DFT results

MACE-MPA-0 (machine-learned potential) run on HgSO4 (space group Pmn21, no. 31) finished: ΔE_f = -1.2 eV atom⁻¹; vs experiment: formation enthalpy -707.4 kJ/mol (powder, standard thermochemical table)
PBEsol run on Sc3InAl2N6 (space group Cm, no. 8) (remark: without LO-TO splitting) finished: highest-frequency Γ mode without LO–TO splitting = 701 cm⁻¹
PBEsol run on In2Ga3As5 (space group I-4m2) finished: lowest zone-center optical phonon frequency (negative if imaginary) = 45.23 cm⁻¹
r2SCAN run on SrN2 (space group I4/mmm) (remark: without LO-TO splitting) finished: highest-frequency Γ mode without LO–TO splitting = 1583 cm⁻¹
PBEsol run on ferroelectric LiTaO3 (space group R3c), +2.25% biaxial strain in the (0001) plane (remark: without LO-TO splitting) finished: highest-frequency Γ mode without LO–TO splitting = 899 cm⁻¹
PBE+D3(BJ) run on Mo3ReS8 (space group Imm2), +2% biaxial strain in the (001) plane finished: elastic strain energy = 4.874 meV atom⁻¹, ⟨σ_∥⟩ (tension positive) = 2.276 GPa
PET-OMat-S (machine-learned potential) run on CoRuSi2 (space group P4/mmm, no. 123) finished: volume = 12 Å³/atom
LAK run on NiAu (space group P-6m2, no. 187) finished: net magnetic moment μ = 0.3 μB/atom
PBE run on double perovskite Ba2YNbO6, +1.5% uniaxial strain parallel to [111] finished: elastic strain energy = 1.638 meV atom⁻¹, longitudinal stress in uniaxial tension (+) or compression (−) = 2.385 GPa
MACE-MPA-0 (machine-learned potential) run on ZrReSi (space group P-62m, no. 189) finished: volume = 16 Å³/atom
MACE-MPA-0 (machine-learned potential) run on Mn3Pd2Ni2 (space group R3m, no. 160) (remark: not the ground state) finished: B_0 = 143 GPa
PBEsol run on NiFePBr, 2D sheet, in-plane uniaxial ε = +0.8%, ⊥ shortest lattice translation finished: lattice parameter a = 3.462 angstrom, lattice parameter b = 3.739 angstrom, ⟨d_NN⟩ = 2.196 angstrom, geometric thickness (center to center of the outermost atoms) = 2.762 angstrom, shortest center-to-vertex distance in the Fe coordination polyhedron = 2.151 angstrom, maximum first-shell bond length around iron = 2.562 angstrom
PBEsol run on BaHf2O5 (space group C2/m, no. 12) finished: ΔE_f = -3.5 eV atom⁻¹
PBE+D3(BJ)-ATM run on As2O3 (space group P-3m1) finished: lowest zone-center optical phonon frequency (negative if imaginary) = -229.8 cm⁻¹, direction-averaged optical dielectric constant = 10.99, long-wavelength index of refraction (isotropic average) = 3.315; vs experiment: As2O3 (claudetite): refractive index 1.92 (at 589 nm, anisotropic crystal)
optB88-vdW run on TiPbS2Se2 (space group P3m1, no. 156) finished: density of states within about 0.2 eV of the Fermi energy = 0.260 states/eV per atom
GFN1-xTB (tight binding) run on Ge3Si5 (space group Cmm2, no. 35) finished: volume = 23 Å³/atom
LDA run on Ni5Al3 (space group Cmmm, no. 65), biaxially strained by -3% in the (001) plane finished: theoretical bandgap energy = 0.0 eV
PBE run on La2BiAlO6 (space group P-6m2) finished: hole eff. mass (directional harmonic avg.) = 1.143 mₑ
PBE run on rock-salt AgCl (space group Fm-3m, no. 225) finished: theoretical bandgap energy = 0.9 eV; vs experiment: band gap 3.25 eV
PW91 run on Lu2AgGa (space group P4/mmm), at 6 GPa finished: density of states within about 0.2 eV of the Fermi energy = 0.520 states/eV per atom
PBE run on Al3InP4 (space group P-43m) finished: volume = 22 Å³/atom
LDA run on rock-salt LiCl, ε_biax = +2% in the (001) plane, all other strains zero (remark: doubtful) finished: hole eff. mass (directional harmonic avg.) = 1.117 mₑ
MS2 run on GeBi2Te4, 2D sheet finished: ionization energy = 5.2 eV
r2SCAN run on NbOS, 2D sheet, ε_biax = +1.2% in plane (remark: doubtful) finished: vacuum work function = 6.2 eV